DFT results

## ZrSbSe [Immm], (100) surface, 3.8 Å slab
PBEsol results
density of states within about 0.2 eV of the Fermi level: 0.211 states/eV per atom

## WSnS2Te2 [Cm]
rVV10 results
volume: 26.5 Å³ per atom

## wolframite-type NiMoO4
MS-PBEl results
remark: not the ground state
largest spin moment on one atom: 1.628 μB
observed: NiMoO4 (C2/m): ordered moment = 1.62 μB (for Ni, 1.5 K, neutron powder diffraction)

## Hf3Si [I-4], (100) surface, 10.8 Å film
r2SCAN results
work function: 3.66 eV